| Formula | Symmetry | System | measured | Functional | Remark | Result |
|---|---|---|---|---|---|---|
| Ba4TeSe3 | Pm-3m | - | - | DFT (PBEsol) | - | ρ 5.134 g/cm3; mean distance to the closest neighbouring atom 3.331 Å; cell parameter a 6.661 Å; average distance from Se to its 6 nearest neighbors 3.331 Å; average distance from Te to its 6 nearest neighbors 3.331 Å |
| InAlPAs | P3m1 | ε_biax = +1.5% in the (0001) plane | - | PET-MAD-S 1.6+D3(BJ) (machine-learned potential) | - | strain energy Es 5.053 meV atom⁻¹; mean in-plane stress σ∥ (positive = tensile) 2.212 GPa |
| B2AsSb | P-4m2 | - | - | SCAN | - | atomic volume 15.8 Å³ per atom |
| cubic lithium iodide | - | - | Poisson's ratio 0.261 (rock salt, single crystal, 295 K, Hill average of single-crystal constants, ultrasonic pulse), longitudinal speed of sound 2.85 km/s (298 K), transverse speed of sound 1.608 km/s (isotropic speed), Debye temperature 200.5 K (calorimetric, low-temperature heat capacity) | DFT (PBEsol) | - | Hill-averaged Poisson ratio 0.228; longitudinal acoustic velocity (polycrystalline average) 3.152 km/s; transverse elastic wave velocity in the polycrystal 1.872 km/s; elastic-constant Debye temperature TD 209.1 K |
| NiAs-type PtSn | P63/mmc | - | - | optB88-vdW | - | lowest ω_opt(Γ) (< 0 if imaginary) 65.89 cm^-1 |
| AuCu3-type ScIn3 | - | - | volume 22.18 Å³/atom (diffraction) | DFT (PBE) | - | atomic volume 23.5 Å³ per atom |
| Cs2NaInF6 | Fm-3m | - | - | DFT (PBEsol) | - | lowest ω_opt(Γ) (< 0 if imaginary) 70.86 cm^-1; isotropic average of the lattice thermal conductivity tensor at 300 K 1.074 W m⁻¹ K⁻¹; Tr(κL)/3 at 300 K with zero isotopic mass variance 1.074 W m⁻¹ K⁻¹ |
| antifluorite sodium sulfide | Fm-3m | ε_biax = -1% in the (001) plane | - | PBEsol on HSE06 bands with spin–orbit coupling | - | one-third of the trace of the electron mobility tensor at 300 K 88.14 cm² V⁻¹ s⁻¹; average electron mobility in the strained plane at 300 K 87.59 cm² V⁻¹ s⁻¹; electron mobility μe normal to the strain plane at 300 K 89.23 cm² V⁻¹ s⁻¹ |
| α-rhombohedral boron | - | - | B (β-rhombohedral, R-3m): electron mass 4.5 m_e | r2SCAN+rVV10 | doubtful | CBM effective mass 0.58 m₀ |
| Ag3In | Pmm2 | - | - | PBE+D3(BJ) | doubtful | mean carrier speed at the Fermi energy 10.17 10⁵ m/s |
| SiSn | P-6m2 | ε_biax = +0.75% in the (0001) plane | - | PET-OMat-S (machine-learned potential) | - | strain energy Es 1.236 meV atom⁻¹; mean in-plane stress σ∥ (positive = tensile) 0.943 GPa |
| L12 ScPt3 | Pm-3m | - | - | DFT (PBEsol) | - | density of states N(E) averaged over approximately EF ± 0.2 eV 0.658 states/eV per atom; mean carrier speed at the Fermi energy 3.988 10⁵ m/s; unscreened plasma energy averaged over polarisation directions 4.869 eV; bulk resistivity × MFP, directional mean 10.28 10⁻¹⁶ Ω m² |